First-principles data

* TaHfMo4 (P-3m1): LDA calculated band gap Eg 0.00 eV
* Zr3C2 (P-3m1): r2SCAN enthalpy of formation -0.90 eV/atom
* Zr3Ir2In3 (P-62m): PBEsol wavenumber of the lowest-lying optical phonon at the Brillouin zone centre (negative if imaginary) 78.20 cm^-1, phonon resistivity ρph perpendicular to c at T = 300 K 62.44 μΩ·cm, ρph(300 K) along c 15.09 μΩ·cm, electron-phonon coupling parameter 0.268, mean free path le of conduction electrons at 300 K 8.254 nm
* LiCo2Ge (Fm-3m): HSE06 density of states N(E) averaged over approximately EF ± 0.2 eV 0.263 states/eV per atom, average band velocity magnitude at EF 7.842 10⁵ m/s
* Pt9Cd2In (P-3m1): MS-PBEl enthalpy of formation -0.22 eV/atom
* Si5C3Ge2 (I-4m2): r2SCAN-L mean atomic volume 14.0 Å³ per atom
* RbLiZrF6 (P312): HSE06 wavenumber of the lowest-lying optical phonon at the Brillouin zone centre (negative if imaginary) 61.59 cm^-1
* Si (Ia-3): r2SCANh mean atomic volume 18.2 Å³ per atom [expt.: volume 18.26 Å³/atom (diffraction)]
* HfTiSi2S8 (I-4m2): r2SCAN (remark: doubtful) direction-averaged optical dielectric constant 9.592, orientationally averaged refractive index in the long-wavelength limit 3.097
* MgPtCuTl (F-43m): optPBE-vdW mean atomic volume 17.7 Å³ per atom
* LiZrRhSn (F-43m), -0.75% isotropic strain within the (001) plane: GW (G₀W₀@HSE06) calculated band gap Eg 1.78 eV
* AgGaSTe (I212121), keeping the AgInSTe lattice: evGW0@r2SCAN calculated band gap Eg 1.17 eV
* Sc5CuS8 (F-43m): PBEsol (remark: doubtful) ε(0) 16.5
* Ga4AsPSb2 (I-4): SCAN (remark: doubtful: it includes the strain energy of another functional's geometry) enthalpy of formation -0.26 eV/atom
* white tin (Sn): HISS calculated band gap Eg 0.00 eV [expt.: band gap 0 eV (a metal, no gap)]
* SiSe2 (P-3m1), on the lattice of SiS2: vdW-DF-cx wavenumber of the lowest-lying optical phonon at the Brillouin zone centre (negative if imaginary) 141.9 cm^-1